First-principles data

Task: estimate the LAK result for trigonal Cs2MgCdBr6 (space group P-3m1) (1:1 superlattice).
Answer: volume per atom 34.2 Å³ per atom

Task: estimate the DFT (PBEsol) result for tetragonal Hf2CN (space group P4/mmm) (1:1 superlattice).
Answer: volume per atom 11.8 Å³ per atom

Q: What does EAM (force field) give for orthorhombic Mo4NiPtAg2 (space group Pmm2) (2:2 superlattice)?
A: The volume per atom is 16.4 Å³ per atom.

Task: estimate the GFN1-xTB (tight binding) result for hexagonal NbWSe4 (space group P-6m2).
Answer: volume per atom 18.3 Å³ per atom

Q: What does PET-OMAD-S (machine-learned potential) give for cubic Mg3Sb2As4 (space group P-43m)?
A: The volume per atom is 27.6 Å³ per atom.

Task: estimate the DFT (PBE) result for fcc Ir (space group Fm-3m).
Answer: volume per atom 14.5 Å³ per atom
Experimentally, it has a volume of 14.15 Å³/atom (diffraction).

Task: estimate the DFT-LDA result for hexagonal LaGe2 (space group P6/mmm).
Answer: volume per atom 22.7 Å³ per atom

Task: estimate the SevenNet-0 (machine-learned potential) result for YIrMg (space group Imma).
Answer: volume per atom 20.2 Å³ per atom